Calculations on zinc-blende AlP in F-43m with r2SCAN meta-GGA yield a relative permittivity ε_r (electronic contribution, averaged over directions) of 7.324, a mean long-wavelength refractive index of 2.706 and a birefringence Δn (n_e − n_o) of 0.000. Experiment gives it an electronic permittivity of 7.5 (sphalerite, derived from refractive index measurements) and a refractive index of 2.99 (zinc-blende, at 500 nm).
With r2SCAN-L, we obtain for hexagonal WHf3Se8 in P-6m2 (remark: doubtful: it includes the strain energy of another functional's geometry) a formation energy from the elements of -1.07 eV per atom.
Calculations on tetragonal Zr8LiPdAg2 in I4/mmm with PET-OMat-S (machine-learned potential) yield a bulk elastic modulus of 89 GPa.
With r2SCAN meta-GGA, we obtain for trigonal HfWGaC in P-3m1 a resistivity ρ at 300 K of 42.4 micro-ohm cm.
Calculations on CaMgF4 in I41/a with SevenNet-0 (machine-learned potential) yield a volume per atom of 13.0 A^3/atom.
Calculations on monoclinic Cu2B2S3Se in C2 with r2SCAN meta-GGA yield a frequency of the lowest Γ-point optical mode (negative values denote imaginary frequencies) of 89.63 1/cm, a relative permittivity ε_r (electronic contribution, averaged over directions) of 8.079 and a mean long-wavelength refractive index of 2.842.
Calculations on argutite (GeO2) ([001], [110] shear strain component = +3%) with r2SCAN+D3(BJ) (remark: without LO-TO splitting) yield a highest phonon wavenumber at q = 0 (without LO–TO splitting) of 865 1/cm. As measured, unstrained GeO2 (rutile-type, P42/mnm) has a highest zone-centre phonon of 873 cm⁻¹ (300 K, micro-Raman spectroscopy).
With AM05, we obtain for monoclinic Sr3Mg2CoO6 in C2 a volume per atom of 15.3 A^3/atom.
With DFT (PBEsol), we obtain for Zr4PdPt3Ge4 in P-43m a formation energy from the elements of -0.98 eV per atom.
With HISS, we obtain for monoclinic Sr6AsN in C2/m ([100] axis strained uniaxially by -3%) a volume per atom of 40.1 A^3/atom.
With r2SCAN+rVV10, we obtain for tetragonal GaAs in P4/nmm (remark: doubtful: it relaxed to a cell whose proportions differ from the given one's by over 8%; without LO-TO splitting) a highest phonon wavenumber at q = 0 (without LO–TO splitting) of 270 1/cm. As measured, GaAs (F-43m) has a highest zone-centre phonon of 269.1 cm⁻¹ (polycrystal, 295 K, micro-Raman).
Calculations on tetragonal BaFe2Si2N in I4/mmm with r2SCAN meta-GGA yield a formation energy from the elements of -0.46 eV per atom.
Calculations on hexagonal Pd2Si3 in P63/mmc with OFR2 yield a formation energy from the elements of -0.29 eV per atom.
With WC, we obtain for beta-MoB in Cmcm ((100)-plane biaxial strain: +3.6%) a density of states N(E) averaged over approximately E_F ± 0.2 eV of 0.497 states/eV per atom and a Fermi velocity averaged over the Fermi surface of 5.488 10⁵ m/s.
Calculations on trigonal In2AlAsSb2 in P3m1 ((0001)-plane biaxial strain: -1%) with PET-OMat-S (machine-learned potential) yield a frequency of the lowest Γ-point optical mode (negative values denote imaginary frequencies) of 23.43 1/cm.
With DFT (PBEsol), we obtain for rhombohedral BaPdH6 in R-3m an elastic constant C13 of 22.72 GPa, an elastic constant C33 of 46.96 GPa, an elastic constant C44 of 19.44 GPa, a ν (Hill average) of 0.259, an isotropic aggregate V_P of 3.586 km/s and a transverse wave speed c_T in a polycrystalline solid of 2.045 km/s.
Calculations on rhombohedral CdZn4Se4Te in R3m ((11-20)-plane biaxial strain: -1.6%) with SevenNet-l3i5 (machine-learned potential) yield a volume per atom of 25.4 A^3/atom.
Calculations on tetragonal Ba2BeN2 in I4/mmm (ε = +1.5% along [100], all other strain components zero) with PBEsol+D3(BJ) yield a frequency of the lowest Γ-point optical mode (negative values denote imaginary frequencies) of 59.77 1/cm.
With r2SCAN+rVV10, we obtain for monoclinic VSnSSe3 in Cm a formation energy from the elements of -0.63 eV per atom.
Calculations on monoclinic Al5P2SbAs2 in C2 with DFT (PBEsol) (remark: doubtful) yield a m_e* of 0.31 m0.
With BEEF-vdW, we obtain for trigonal Cd3ZnS3Te in P3m1 a volume per atom of 27.5 A^3/atom.
Calculations on rhombohedral ordered GaAs0.6Sb0.4 in R3m with PET-OMAD-S (machine-learned potential) yield a directionally averaged lattice thermal conductivity κ_L at room temperature of 16.44 W/mK, a lattice thermal conductivity κ_⊥ (normal to c) at room temperature of 17.82 W/mK and a directionally averaged lattice thermal conductivity at room temperature without isotope scattering of 16.71 W/mK.
Calculations on CsKPH in P3m1 with MACE-MPA-0 (machine-learned potential) yield a bulk elastic modulus of 11 GPa.
With HSE06 hybrid DFT, we obtain for tetragonal Mn3Sn in P4mm (remark: doubtful) a density of states N(E) averaged over approximately E_F ± 0.4 eV of 0.394 states/eV per atom and a highest spin magnetic moment among all atomic sites of 4.413 Bohr magnetons. Experiment gives Mn3Sn (hexagonal, AB-stacked breathing kagome, P63/mmc) an ordered moment of 3 μB (for Mn, neutron diffraction).